First-principles data

1. Sb4Se4TeS (P2/m): DFT (LDA) volume 26 Å³ per atom
2. NiAs-type beryllium telluride: rSCAN volume 19 Å³ per atom
3. beta-tin telluride: hybrid DFT (HSE06) volume 33 Å³ per atom [measured: volume 31.45 Å³/atom (diffraction)]
4. WMoRu5Ag (Amm2): SevenNet-0 (machine-learned potential) volume 15 Å³ per atom